{"formula": "Sb3Al3PAs5", "sg": "P3m1", "xc": "DFT (LDA)", "enthalpy of formation [eV per atom]": 0.0}
{"formula": "Sc2InGaS6", "sg": "Cm", "xc": "SevenNet-l3i5 (machine-learned potential)", "enthalpy of formation [eV per atom]": -1.2}
{"formula": "SiGe", "sg": "Pmma", "case": "+3.6% uniaxial strain along [001]", "xc": "Tersoff (force field)", "remark": "without LO-TO splitting", "highest phonon wavenumber at q = 0 (without LO–TO splitting) [cm^-1]": 498, "experimental value": "Si0.5Ge0.5 (diamond-type random alloy, Fd-3m): highest zone-centre phonon = 490 cm⁻¹ (film, 300 K, Raman scattering)"}
{"formula": "Heusler TiRu2Al", "xc": "DFT-PBEsol", "density of states within about 0.2 eV of the Fermi energy [states/eV per atom]": 0.884, "average Fermi velocity [10⁵ m/s]": 3.373, "direction-averaged ωp [eV]": 4.916, "bulk resistivity × MFP, directional mean [10⁻¹⁶ Ω m²]": 8.020}
{"formula": "Ti7NbC4", "sg": "R3m", "xc": "DFT-PBE", "a-axis lattice constant [Å]": 6.128, "cell length c [Å]": 14.95, "crystal density [g cm⁻³]": 4.877, "mean NN distance [Å]": 2.109}
{"formula": "HfSiO4", "sg": "F-43m", "case": "under biaxial strain of +2% in the (001) plane", "xc": "DFT-PBE", "computed band gap [eV]": 4.7, "experimental value": "unstrained HfSiO4 (amorphous): band gap = 6.0 eV"}
{"formula": "MoFe2Al", "sg": "Fm-3m", "xc": "DFT-PBEsol", "enthalpy of formation [eV per atom]": -0.2}
{"formula": "Ga4Se3S", "sg": "P3m1", "xc": "rev-vdW-DF2", "hole effective mass mh* harmonically averaged over directions [m₀]": 0.237}